1. NaCd2GaO4 (space group I-42m): r2SCAN+rVV10 (remark: doubtful: it relaxed to a cell whose proportions differ from the given one's by over 8%) V/N 14.1 Å³ per atom
2. Al4FeMn3Y2C2 (space group #69): DFT (PBEsol) V/N 13.7 Å³ per atom
3. LiCu4I5 (space group #166): PET-OMat-S (machine-learned potential) V/N 23.9 Å³ per atom
4. Ba3Ca3Bi2SbH3 (space group R32): HSE06 hybrid DFT V/N 29.2 Å³ per atom
5. ordered GeSe0.75S0.25 (space group #8): BEEF-vdW V/N 31.1 Å³ per atom
6. Ga3BP4 (space group #38): GFN1-xTB (tight binding) V/N 19.9 Å³ per atom
7. YAcNa2S4 (space group #10), at 1.5 GPa: DFT (PBEsol) V/N 23.6 Å³ per atom
8. ordered Mg0.75Zn0.25SiO3 (space group #5): DFT (PBEsol) V/N 14.1 Å³ per atom
9. CuZrTi4 (space group #123): DFT-LDA V/N 16.1 Å³ per atom
10. BN (space group #187): GFN1-xTB (tight binding) V/N 9.3 Å³ per atom; vs expt.: BN (F-43m): volume = 5.91 Å³/atom (diffraction)
11. ordered AlP0.5As0.5 (space group #115), -1.2% uniaxial strain along [001]: GFN1-xTB (tight binding) V/N 21.4 Å³ per atom
12. ordered ZnS0.75Se0.25 (space group #8): Stillinger-Weber (force field) V/N 20.7 Å³ per atom
13. CuNaC2 (space group #123): r2SCAN meta-GGA V/N 17.0 Å³ per atom
14. tetragonal TiPbO3: HSE06 hybrid DFT V/N 13.6 Å³ per atom; vs expt.: volume = 12.62 Å³/atom (298 K, diffraction)
15. MgCd2Te3 (space group #44): PET-OMAD-S (machine-learned potential) V/N 33.9 Å³ per atom
16. rutile SnO2 (space group P42/mnm): PET-OMAD-S (machine-learned potential) V/N 12.2 Å³ per atom; vs expt.: volume = 11.92 Å³/atom (diffraction)